compound	symmetry	case	measured	method	remark	result
tetragonal CdSiSb<sub>2</sub>	I-42d	-	-	WC	-	formation energy 0.08 eV/atom
tetragonal LuGeTe	P4/nmm	same cell size and shape as ScGeTe	-	r²SCAN	-	density of states within about 0.2 eV of the Fermi level 0.415 states/eV per atom
SrCo2In2	I4/mmm	on the lattice of SrIr2In2	-	GGA-PBEsol	-	mean distance to the nearest neighbour 2.678 Å; mean distance from the Co site to its 5 nearest neighbours 2.664 Å
cubic ordered Mg<sub>0.75</sub>Cd<sub>0.25</sub>Te	P-43m	-	Mg0.75Cd0.25Te (alloy, F-43m): band gap 2.8 eV (film)	GGA-PBEsol	-	calculated band gap 1.81 eV
L21 MnFe<sub>2</sub>Ga	Fm-3m	-	-	r²SCAN	not the ground state	lowest optical phonon at the zone centre (negative if imaginary) 175.6 cm⁻¹
tetragonal Nb<sub>5</sub>Mo<sub>3</sub>	P4/mmm	-	-	HSE	-	lowest optical phonon at the zone centre (negative if imaginary) 42.09 cm⁻¹
tetragonal Mg<sub>6</sub>ZnO<sub>7</sub>	I4/mmm	-	-	rigid-ion Morse (force field)	-	lowest optical phonon at the zone centre (negative if imaginary) 100.9 cm⁻¹
hexagonal ScCuSn	P6<sub>3</sub>mc	-	-	PET-OMAD-S (machine-learned potential)	-	formation energy -0.60 eV/atom